First-principles data

Calculations on ordered Si0.375Ge0.625 [Cm] with BLYP yield a volume per atom of 24.0 Å³/atom.
With r2SCAN, we obtain for Ta3Mo4 [R-3m] a lattice parameter a of 4.509 angstrom, a cell parameter along the c axis of 19.70 angstrom, a density of 13.31 g/cm^3, an average distance from each atom to its closest neighbor of 2.728 angstrom and a smallest interatomic separation of 2.709 angstrom.
With PBEsol, we obtain for Si5Ge3SnC [Cm] a volume per atom of 19.7 Å³/atom.
Calculations on a two-dimensional crystal of Sb2SeTe2 [P21/m] (3 layers) with HSE12s yield a calculated direct band gap of 0.691 eV. Experimentally, bulk Sb2SeTe2 (alloy, R-3m) has a band gap of 0.42 eV (98 K, FTIR).
With r²SCAN-L, we obtain for bismuth at the antimony position (Bi_Sb) in Cu3SbS4 [Pmn21] (1 in 4) a DOS within ~0.4 eV of E_F of 0.432 states/eV per atom.
With PBEsol, we obtain for a neutral In vacancy in TiCu9In2 [C2/m] (36-atom cell, from the pure elements) a formation energy E_f of 1.49 eV.
With r2SCAN, we obtain for the (110) surface of MgLa2Y [P4mm] (7.8 Å film) an average distance from each atom to its closest neighbor of 3.310 angstrom, a film thickness (nucleus to nucleus) of 5.171 angstrom and a smallest interatomic separation of 3.186 angstrom.
With HSE06, we obtain for a (100)-oriented surface of LaAuAgGe2 [I-4m2] (4.4 Å film) (remark: doubtful: it includes the strain energy of another functional's geometry) a surface energy σ of 1.06 J/m^2.